- wurtzite ZnTe (space group P63mc), +2% biaxial strain in the (11-20) plane: HSE unit-cell edge length a 4.387 Å, cell parameter along the c axis 7.274 Å, crystal density 5.375 g/cc, ⟨dNN⟩ 2.674 Å, shortest Zn nearest-neighbour distance 2.674 Å, maximum distance from Zn to its first-shell neighbors 2.704 Å; vs measured: unstrained ZnTe (F-43m): density = 5.6 g/cm³; unstrained ZnTe (hexagonal high-temperature form, P63mc): a = 4.31, c = 7.09 Å (high-temperature form, above 430 C)
- As3 B7 P2 Sb2 (space group R3m), (11-20)-plane biaxial strain: +2.4%: r²SCAN unit-cell edge length a 3.490 Å, cell parameter along the c axis 60.40 Å, crystal density 4.810 g/cc, ⟨dNN⟩ 2.075 Å, shortest Sb nearest-neighbour distance 2.180 Å, maximum distance from Sb to its first-shell neighbors 2.348 Å
- MgY2ScN (space group P4/mmm): r²SCAN unit-cell edge length a 4.955 Å, cell parameter along the c axis 4.397 Å, crystal density 4.016 g/cc, ⟨dNN⟩ 2.533 Å, average distance between Mg and its 12 nearest neighbours 3.376 Å
- cobalt monosilicide (CoSi) (space group Pnma), (001)-plane biaxial strain: +2.4%: r²SCAN unit-cell edge length a 5.376 Å, b-axis lattice constant 2.963 Å, cell parameter along the c axis 5.869 Å, crystal density 6.184 g/cc, ⟨dNN⟩ 2.285 Å, shortest Co nearest-neighbour distance 2.285 Å; vs measured: unstrained CoSi (cubic, P213): density = 6.65 g/cm³
- Ir3 Nb1 W2 (space group P4/mmm): r²SCAN unit-cell edge length a 2.791 Å, cell parameter along the c axis 11.71 Å, crystal density 18.88 g/cc, ⟨dNN⟩ 2.739 Å
- TiNbGaC (space group P63mc): r²SCAN unit-cell edge length a 3.085 Å, cell parameter along the c axis 13.55 Å, crystal density 6.617 g/cc, ⟨dNN⟩ 2.301 Å
- Hf3 Sc1 Zr2 (space group P-62m): r²SCAN unit-cell edge length a 5.592 Å, cell parameter along the c axis 5.079 Å, crystal density 9.209 g/cc, ⟨dNN⟩ 3.147 Å
- Co1 Sc1 Zn1 (space group Imma): GGA-PBEsol unit-cell edge length a 4.985 Å, b-axis lattice constant 5.113 Å, cell parameter along the c axis 6.720 Å, crystal density 6.564 g/cc, ⟨dNN⟩ 2.551 Å
- ZrTiC (space group C2/m): r²SCAN unit-cell edge length a 10.43 Å, b-axis lattice constant 3.221 Å, cell parameter along the c axis 5.553 Å, crystal density 5.487 g/cc, ⟨dNN⟩ 2.175 Å, angle β between the conventional lattice vectors a and c 101.2 degrees
- Ta2AuAl (space group I4/mmm): r²SCAN unit-cell edge length a 3.912 Å, cell parameter along the c axis 8.764 Å, crystal density 14.50 g/cc, ⟨dNN⟩ 2.767 Å
- Ba2 Cu1 Ni1 O4 (space group C2/m), (001)-plane biaxial strain: -3%: HSE unit-cell edge length a 8.895 Å, b-axis lattice constant 5.655 Å, cell parameter along the c axis 4.878 Å, crystal density 6.238 g/cc, ⟨dNN⟩ 2.065 Å, shortest Cu nearest-neighbour distance 1.944 Å
- MAX-phase Mo2GaC, (0001)-plane biaxial strain: +2%: r²SCAN unit-cell edge length a 3.116 Å, cell parameter along the c axis 12.80 Å, crystal density 8.446 g/cc, ⟨dNN⟩ 2.279 Å, shortest Ga nearest-neighbour distance 2.743 Å, maximum distance from Ga to its first-shell neighbors 3.116 Å; vs measured: unstrained Mo2GaC (P63/mmc): a = 3.01, c = 13.18 Å (powder), density = 8.79 g/cm³ (theoretical density from lattice parameters)
- tin telluride (SnTe) (space group Pnma), (100)-plane biaxial strain: -3%: r2SCAN+rVV10 unit-cell edge length a 12.35 Å, b-axis lattice constant 4.288 Å, cell parameter along the c axis 4.626 Å, crystal density 6.679 g/cc, ⟨dNN⟩ 2.956 Å, shortest Te nearest-neighbour distance 2.956 Å; vs measured: unstrained SnTe (Fm-3m): density = 6.5 g/cm³
- Pb4 Se2 Sn1 Te3 (space group R3m): r²SCAN unit-cell edge length a 4.497 Å, cell parameter along the c axis 55.04 Å, crystal density 7.692 g/cc, ⟨dNN⟩ 3.150 Å
- Cd1 In1 Ti10 (space group C2/m), uniaxial strain ε = -1% along [100]: r²SCAN unit-cell edge length a 8.274 Å, b-axis lattice constant 8.308 Å, cell parameter along the c axis 6.518 Å, crystal density 5.517 g/cc, ⟨dNN⟩ 2.868 Å, shortest Cd nearest-neighbour distance 2.931 Å
- Al3 B1 Ga1 P5 (space group R3m): r²SCAN unit-cell edge length a 3.750 Å, cell parameter along the c axis 46.23 Å, crystal density 2.799 g/cc, ⟨dNN⟩ 2.245 Å, shortest P nearest-neighbour distance 1.958 Å, maximum distance from P to its first-shell neighbors 2.372 Å